Simulation summary

rhombohedral In₂ZnS₄ / MACE-MPA-0+D3(BJ) (machine-learned potential) / average volume per atom 22.7 Å3/atom; vs experimental value: volume 22.65 Å³/atom (diffraction)
AlIn₂NSb₂ (I4̄m2, No. 119) / PET-OMAD-S (machine-learned potential) / average volume per atom 25.2 Å3/atom
Mn₂Sb (P4/nmm, No. 129) / DFT (PBEsol) (remark: not the ground state) / average volume per atom 15.7 Å3/atom; vs experimental value: volume 18.17 Å³/atom (diffraction)
SnCs₂I₆ double perovskite / DFT (PBEsol) / average volume per atom 42.8 Å3/atom; vs experimental value: volume 43.67 Å³/atom (293 K, diffraction)
Ta₂W (Fmmm, No. 69) / EAM (force field) / average volume per atom 17.2 Å3/atom
Ge₅Sn₂C₅ (Pm, No. 6) / DFT (r2SCAN) / average volume per atom 15.8 Å3/atom
In₈Sb₇As (Fmm2, No. 42) / DFT (PBEsol) / average volume per atom 33.8 Å3/atom
GeBiSbSe₄ (R3m, No. 160) / DFT (LDA) / average volume per atom 25.0 Å3/atom
AlInO₃ (C2/m, No. 12) / MACE-MPA-0 (machine-learned potential) / average volume per atom 11.2 Å3/atom
SnSi₂Ge₃ (P3m1, No. 156) / DFT (r2SCAN) / average volume per atom 23.7 Å3/atom
L10 PtPd / DFT (PBEsol) / average volume per atom 14.7 Å3/atom
Al₃Ga₃As₂PSb₃ (P31m, No. 157) / PET-MAD-S 1.6+D3(BJ) (machine-learned potential) / average volume per atom 25.0 Å3/atom
diamond-cubic Ge (Fd-3m) / PET-OMat-S (machine-learned potential) / average volume per atom 24.0 Å3/atom; vs experimental value: volume 22.64 Å³/atom (298 K, diffraction)
Ni₂LuB₂C (I4/mmm, No. 139) / MACE-MPA-0 (machine-learned potential) / average volume per atom 10.5 Å3/atom
GaB₅N₅As (P1, No. 1) / r2SCAN+D3(BJ) / average volume per atom 12.3 Å3/atom
KCsF₂ (P4/mmm, No. 123) / PET-MAD-S 1.6+D3(BJ) (machine-learned potential) / average volume per atom 23.2 Å3/atom
Th₂Se₃S₃ (Pm, No. 6) / MACE-MPA-0+D3(BJ) (machine-learned potential) / average volume per atom 26.4 Å3/atom
cubic GaP / optB88-vdW / average volume per atom 21.1 Å3/atom; vs experimental value: volume 20.24 Å³/atom (diffraction)
MoW (Cmmm, No. 65) / SevenNet-l3i5 (machine-learned potential) / average volume per atom 16.1 Å3/atom
Al₇Co (C2/m, No. 12) / EAM (force field) / average volume per atom 15.3 Å3/atom
B2 ZnTi / optB88-vdW / average volume per atom 15.6 Å3/atom
NbTaTi₆Si₈ (Cmmm, No. 65) / DFT (PBE) / average volume per atom 15.1 Å3/atom
Ba₃SiO₅ (I4/mcm, No. 140) / DFT (r2SCAN) / average volume per atom 16.7 Å3/atom; vs experimental value: volume 16.62 Å³/atom (diffraction)
Bi₂Te₂S (R3̄m, No. 166) / PET-OMAD-S+D3(BJ) (machine-learned potential) / average volume per atom 28.8 Å3/atom; vs experimental value: volume 32.29 Å³/atom (diffraction)
ZnCdTe₂ (P3m1, No. 156) / PBE+D4 / average volume per atom 31.8 Å3/atom
alpha-NaS (P6̄2m, No. 189) / DFT (PBEsol) / average volume per atom 22.0 Å3/atom; vs experimental value: NaS (R-3m): volume 26.23 Å³/atom (diffraction)
Mg₂H₂O₃ (P3̄m1, No. 164) / optB88-vdW / average volume per atom 8.7 Å3/atom
Ni₂GeSi (Pmn2₁, No. 31) / MACE-MPA-0 (machine-learned potential) / average volume per atom 12.8 Å3/atom
AlN (Fm-3m) / DFT (r2SCAN) / average volume per atom 8.2 Å3/atom; vs experimental value: AlN (P63mc): volume 10.43 Å³/atom (diffraction)
SiC (P3m1, No. 156) / DFT (PBE) / average volume per atom 10.9 Å3/atom; vs experimental value: SiC (R3m): volume 10.33 Å³/atom (diffraction)
Si₃Sn₂C (P321, No. 150) / SevenNet-l3i5 (machine-learned potential) / average volume per atom 20.9 Å3/atom
Cd₂STe (P3m1, No. 156) / PET-OMat-S (machine-learned potential) / average volume per atom 31.0 Å3/atom